Task: estimate the SCAN+rVV10 result for ZrPtSSe3 (space group P3m1).
Answer: computed direct gap Eg,dir 0.966 eV

Q: What does HSEsol give for NiSnF6 (space group R-3) (at 2.5 GPa)?
A: The computed band gap is 5.23 eV.

Task: estimate the vdW-DF2 result for CB4Cl6O (space group R3m).
Answer: average volume per atom 21.8 Å^3/atom
Measurements on CB4Cl6O (R3m) find a volume of 22.69 Å³/atom (292 K, diffraction).

Q: What does PBEsol on HSE06 bands with spin–orbit coupling give for ordered Sn0.25Ge0.125Si0.625 (space group P-42m) (ε_[110] = +4.5%, uniaxial)?
A: The directionally averaged electron mobility at 300 K is 8001 cm² V⁻¹ s⁻¹, the μn (∥ stress, 300 K) is 10540 cm² V⁻¹ s⁻¹ and the average electron mobility perpendicular to the stress at 300 K is 6733 cm² V⁻¹ s⁻¹.